DFT results

formula; space group; system; lab value; functional; remark; result
Al2SiO5; Pnnm; +5.4% shear strain between [100] and [001]; unstrained Al2SiO5 (andalusite, Pnnm): band gap = 9.2 eV (300 K, normal-incidence specular reflectance); HSE06 hybrid DFT; -; computed minimum vertical band gap 6.800 eV
LaAg2Si2; I4/mmm; -; volume = 19.63 Å³/atom (diffraction); r2SCAN meta-GGA; -; V/N 19.8 Å³ per atom
Ti₂VSSe₅; No. 156; +3% shear strain between [11-20] and [1-100]; -; rev-vdW-DF2; -; "DOS within ~0.2 eV of EF 0.411 states/eV per atom; spin polarization near EF 27.66 %; maximum site-projected spin moment 1.084 Bohr magnetons; E(ε) − E(0) 2.302 meV atom⁻¹; tangential stress 1.245 GPa"
EuNiSnGe2; I4mm; on the lattice of CaNiSnGe2; -; rMS-RPBEl; -; net magnetization 1.37 μB/atom
Ti₂Cl₃Br₃; No. 38; +3% biaxial strain in the (010) plane, other dimensions held; -; PBEsol+DMFT; -; computed Eg 0.00 eV
Al2BAs3; Imm2; +1.5% shear strain between [001] and [100]; -; DFT (PBEsol); -; "E(ε) − E(0) 0.882 meV atom⁻¹; tangential stress 0.964 GPa"
AuAg₂Bi₄; No. 12; on the lattice of AuAg2Sn4; -; mBEEF; -; DOS within ~0.2 eV of EF 0.370 states/eV per atom
Pb₃MgSe₄; No. 139; -; -; LAK; -; V/N 29.0 Å³ per atom
Ti₂Rh₂ZnCu; No. 12; -; -; DFT (PBEsol); doubtful: two programs disagree under PBEsol; n(589 nm) 3.465
Hf10Ga6N; P-31m; -; -; DFT (PBEsol); -; softest optical mode frequency at q = 0 (negative if unstable) 35.07 cm^-1
V₅CuFe₄; No. 123; -; -; DFT (PBEsol); -; "DOS within ~0.2 eV of EF 1.133 states/eV per atom; spin polarization near EF 4.21 %; maximum site-projected spin moment 0.541 Bohr magnetons"
PtZn₂Sn; No. 194; -; -; PET-OMat-S (machine-learned potential); without LO-TO splitting; highest optical phonon frequency at Γ 192 cm^-1
In₂Ti₂Al₃Sb₇; No. 160; -; -; r2SCAN meta-GGA; -; formation energy from the elements -0.17 eV/atom
Mn₅V₃; No. 65; on the lattice of Mo5V3; -; DFT (PBEsol); doubtful; net magnetization 0.87 μB/atom
silicon ditelluride; No. 140; at 4.5 GPa; -; DFT-LDA; -; DOS within ~0.2 eV of EF 0.498 states/eV per atom
In₂Al₅As₆Bi; No. 160; -; -; MACE-MPA-0 (machine-learned potential); -; V/N 25.9 Å³ per atom